Calculated properties

Formula & Space group & Case & expt. & Method & Theoretical smallest direct gap [eV] \\
\hline
akimotoite (magnesium metasilicate) & - & (10$\bar{1}$1) slab, d$_{slab}$ = 8.0 Å & bulk MgSiO3 (enstatite, Pbca): band gap 8.8 eV (300 K, normal-incidence specular reflectance) & PBE0@PBE & 5.589 \\
ordered In$_{0.5}$Ga$_{0.5}$As$_{0.5}$Sb$_{0.5}$ & R3m, rhombohedral & - & - & LAK & 0.258 \\
beta-silicon nitride & - & (0001) slab, d$_{slab}$ = 5.9 Å & bulk Si3N4 (γ, spinel, Fd-3m): band gap 5.05 eV (direct) & HSEsol & 3.538 \\
Al2O3 & R-3 & (11-20) surface, 9.7 Å film & bulk Al2O3 (sapphire, R-3c): band gap 9.0 eV (300 K) & HSE06@PBE & 5.430 \\
LiP$_{5}$ & Pna2$_{1}$, orthorhombic & - & - & hybrid DFT (HSE06) & 2.072 \\
CdF2 & - & (111) film, about 10 Å thick, with Br for the outermost F & - & HSE06@PBE & 3.115 \\
GaSBr & Pmmn, orthorhombic & 2D slab, 1-layer & - & PBE0@PBE & 3.125 \\
SrCaPCl & P4/mmm & (110) surface, 6.1 Å film & - & DFT (r2SCAN) & 1.525 \\
HfPt$_{2}$Se$_{6}$ & C2/m, monoclinic & - & - & HSE06@PBE & 1.258 \\
ordered Mg$_{0.5}$Zn$_{0.5}$O & I4$_{1}$/amd, tetragonal & (001) slab, d$_{slab}$ = 6.4 Å & Mg0.5Zn0.5O (alloy, P63mc): band gap 4.5 eV (film) & DFT-PBEsol & 2.736 \\
BeZnO$_{2}$ & P3m1, trigonal & (11$\bar{2}$0) slab, d$_{slab}$ = 7.4 Å & - & HSE06@PBE & 4.242 \\
insoluble anhydrite (calcium sulphate) & - & (100) slab, d$_{slab}$ = 10.5 Å & - & MS2 & 6.211 \\
LaCuOSe & P4/nmm & (100) surface, 8.1 Å film & bulk LaCuOSe (tetragonal, P4/nmm): band gap 2.82 eV (direct) & PBE+D3 & 1.426 \\
ordered Mg$_{0.5}$Zn$_{0.5}$F$_{2}$ & Cmmm, orthorhombic & (100) slab, d$_{slab}$ = 13.4 Å & - & HSE06@PBE & 6.680 \\
ε-molybdic oxide & - & 2D slab, 1-layer & MoO3 (orthorhombic alpha-MoO3, Pnma): smallest direct gap 3.2 eV (nanostructure, diffuse reflectance spectroscopy) & vdW-DF2 & 2.427 \\
ordered In$_{0.5}$Ga$_{0.5}$N & R$\bar{3}$m, rhombohedral & - & In0.5Ga0.5N (alloy, wurtzite, P63mc): band gap 1.75 eV (film, 295 K, optical absorption) & PBE0 & 2.322 \\
zinc silicon nitride & R3m, rhombohedral & (11$\bar{2}$0) slab, d$_{slab}$ = 4.5 Å & - & HSE06@PBE & 2.665 \\
Mg3H2Cl4 & I4/mmm & (100) surface, 7.3 Å film & - & DFT-PBEsol & 4.402 \\
Sr2TiSnO6 & I4/m & (100) surface, 11.3 Å film & - & DFT-PBE & 2.733 \\
ZrSn$_{3}$S$_{8}$ & C2/m, monoclinic & 2D slab, 1-layer & - & PBE0@PBE & 2.965 \\
aluminium tantalate & C2/m, monoclinic & - & - & DFT-PBE & 4.383 \\
ordered PbS$_{0.8}$Se$_{0.2}$ & C2/m, monoclinic & (010) slab, d$_{slab}$ = 4.3 Å & - & rSCAN & 2.099 \\
wurtzite aluminum antimonide & P6$_{3}$mc, hexagonal & (11$\bar{2}$0) slab, d$_{slab}$ = 8.7 Å & bulk AlSb (F-43m): smallest direct gap 2.22 eV (300 K, optical) & HSE06@PBE & 1.820 \\
ordered Sn$_{0.5}$Ge$_{0.5}$O$_{2}$ & Cmmm, orthorhombic & (100) slab, d$_{slab}$ = 13.1 Å & - & DFT-PBE & 0.673 \\